Simulation summary

compound  space group  system  theory  volume [Å³ per atom]  experiment
urea phase I (CH4N2O)  -  under 1 GPa pressure  HSE06+D3  8.4  CH4N2O (P-421m) at ambient pressure: volume 9.11 Å³/atom (293 K, diffraction)
LaCrCl2F4  I4/mmm  no spin  BLYP  23.7  -
BiFeO3  P4mm  -  rev-vdW-DF2  13.1  BiFeO3 (R3c): volume 12.48 Å³/atom (diffraction)
MgVCl6  R-3  -  r²SCAN  21.8  -
La2GeCl2  R-3m  -  vdW-DF3-opt2  30.2  -
MgHfN2  I4_1/amd  -  r²SCAN  11.1  -
ordered Ta0.1Nb0.9  P4/mmm  -  GFN1-xTB (tight binding)  18.8  -
Y4GeBiSe2  Imma  (001) biaxial strain, ε = -2%  r²SCAN  25.6  -